Computed values

| Compound | Symmetry | Case | Theory | Remark | Result | measured |
|---|---|---|---|---|---|---|
| TaScSe2Te2 | P3m1 | +2% uniaxial strain along [11-20] | rev-vdW-DF2 | doubtful: the k-mesh, or the interpolation on it, may be too coarse | D(E) averaged from about 0.2 eV below to about 0.2 eV above EF 0.630 states/eV per atom | - |
| ordered In0.6Ga0.4P | R3m | +1.5% uniaxial strain along [11-20] | PBEsol | - | strain averaged over the two transverse directions -0.392 % | - |
| ScBiO3 | R3c | -1.5% biaxial strain in the (0001) plane | mBJ | - | calculated E_gap 4.00 eV | - |
| NbTaO5 | P2/m | - | HSE06@PBE | - | calculated E_gap 3.79 eV | - |
| Sn6Fe3Sr | Cmcm | - | PBE | - | formation energy from the elements -0.12 eV atom⁻¹ | - |
| YSc4N5 | I4/mmm | - | HSE06+D3(BJ)-ATM | - | calculated E_gap 0.94 eV | - |
| AuPd2 | Cmcm | at 2 GPa | PBEsol | - | longest Au–neighbour distance in the first coordination sphere 2.812 Å; ΔV/V0 -0.997 % | - |
| Pt2PdNiSi4 | Pm | - | BLYP | - | D(E) averaged from about 0.2 eV below to about 0.2 eV above EF 0.306 states/eV per atom | - |
| Sn3Y | Fm-3m | - | SevenNet-0 (machine-learned potential) | - | volume 27.2 Å³/atom | - |
| tetragonal γ-AlLiO2 | - | +1% biaxial strain in the (001) plane | PBEsol | - | volume 10.6 Å³/atom | unstrained AlLiO2 (P41212): volume = 10.43 Å³/atom (345 K, diffraction) |
| In6N5P | P3m1 | -1.6% biaxial strain in the (0001) plane | LDA | - | D(E) averaged from about 0.4 eV below to about 0.4 eV above EF 0.072 states/eV per atom | - |
| hexagonal BaTiO3 | P63/mmc | +2% uniaxial strain along [0001] | HSE06 | - | calculated E_gap 3.33 eV | unstrained BaTiO3 (tetragonal, P4mm): band gap = 3.2 eV (approximate) |
| GaBN2 | Pmm2 | - | TPSS | - | calculated direct band gap 2.302 eV | - |
| Cs2SnBrClI4 | I4mm | +3% biaxial strain in the (001) plane, other dimensions held | MS2 | - | electron effective mass m* 0.43 m₀ | - |
| AlB3As4 | P-43m | - | rSCAN | - | calculated direct band gap 1.037 eV | - |
| Mo3Sb2 | R-3m | at 3 GPa | RPBE | - | calculated E_gap 0.00 eV | - |